Within DFT-PBEsol, MgZrNi2 (Fm-3m) (+1.5% shear strain between [001] and [110]) (remark: without LO-TO splitting) is found to have a highest phonon wavenumber at q = 0 (without LO–TO splitting) of 305 cm-1.
Within DFT (r2SCAN), the barium lanthanum niobium oxide Ba2LaNbO6 (C2/m) (+2% axial strain along [010] at fixed cross-section) (remark: without LO-TO splitting) is found to have a highest phonon wavenumber at q = 0 (without LO–TO splitting) of 747 cm-1.
Within PET-OMat-S (machine-learned potential), Cd3MgSe2Te2 (P3m1) is found to have an incompressibility of 39 GPa.
CuGaO2 (C2/m) was studied in PET-OMAD-S (machine-learned potential), where its incompressibility equals 162 GPa. Experiment gives CuGaO2 (delafossite, R-3m) a bulk modulus of 202 GPa (powder).
RhPt2Zn (I-4m2) was studied in rev-vdW-DF2, where its atomic volume equals 14.6 Å3/atom.
Within WC, NiSi (Pmmn) (+2.25% shear strain between [001] and [010]) is found to have a density of electronic states g(E) within roughly 0.2 eV on either side of the Fermi level of 0.279 states/eV per atom and a Fermi-surface average of vF of 5.767 10⁵ m/s.
SrCu3Zn2 intermetallic (P6/mmm) was studied in DFT-PBEsol, where its ΔHf equals -0.13 eV atom⁻¹.
TaFe3Ni2 intermetallic (Fmm2) was studied in BEEF-vdW, where its atomic volume equals 12.9 Å3/atom.
Sn2TiSe4Te2 (C2/m) (at 4.5 GPa) was studied in r2SCAN+D3(BJ) (remark: without LO-TO splitting), where its highest phonon wavenumber at q = 0 (without LO–TO splitting) equals 271 cm-1.
Within MS2, Sr2CuGa3 (P-6m2) (remark: doubtful: it includes the strain energy of another functional's geometry) is found to have a ΔHf of -0.35 eV atom⁻¹.
Within hybrid DFT (HSE06), Cs2SCl4Br2 (I4/mmm) is found to have a calculated bandgap of 2.74 eV.
Within GFN1-xTB (tight binding), Si3GeSn2 (I-4m2) is found to have a min. optical phonon freq. at Γ (imag. as negative) of 27.61 cm-1.
the sodium mercury sulfide Na2HgS2 (I4/mmm) was studied in SCAN (remark: doubtful), where its harmonic average of the effective mass of holes over crystal directions equals 1.203 m0.
the indium gold antimonide In3AuSb4 (I-42m) was studied in DFT (r2SCAN), where its D_calc equals 6.342 g/cm^3, its mean nearest-neighbor separation equals 2.738 Å, its length of lattice vector a equals 6.366 Å, its cell parameter along the c axis equals 13.29 Å and its Au-site bond length averaged over the 4 nearest neighbours equals 2.677 Å.
Sn2GeSi5 (Pmm2) was studied in hybrid DFT (HSE06), where its electron band mass equals 0.27 m0.
TiIrRhAl6 intermetallic (P4mm) was studied in HISS, where its density of electronic states g(E) within roughly 0.2 eV on either side of the Fermi level equals 0.379 states/eV per atom.
B2 NiAl was studied in DFT (LDA) (remark: without LO-TO splitting), where its highest phonon wavenumber at q = 0 (without LO–TO splitting) equals 309 cm-1.
Within rMS-RPBEl, the titanium zirconium carbide Ti2ZrC3 (Immm) is found to have a density of electronic states g(E) within roughly 0.2 eV on either side of the Fermi level of 0.143 states/eV per atom.
the hafnium vanadium molybdenum oxide HfV2MoO6 (R3) was studied in DFT-PBEsol (remark: doubtful), where its atomic volume equals 10.7 Å3/atom.
Within DFT (LDA), MoRuHg intermetallic (I4mm) is found to have an atomic volume of 16.0 Å3/atom.
Within DFT-PBEsol, the manganese gallium tin silicide Mn6GaSn2Si3 (Cmmm) (pressurized to 16 GPa) is found to have a min. optical phonon freq. at Γ (imag. as negative) of 80.72 cm-1.
Within DFT-PBEsol, ZrZn intermetallic (P4/mmm) (remark: doubtful) is found to have a resistivity ρ at 300 K of 30.3 uOhm cm.
MnNi5 (Cmmm) was studied in MEAM (force field), where its incompressibility equals 181 GPa.
ZrPtS2Se2 (Pm) was studied in r2SCAN+D3(BJ), where its highest Γ-point phonon frequency of the simulation cell equals 343.1 cm-1.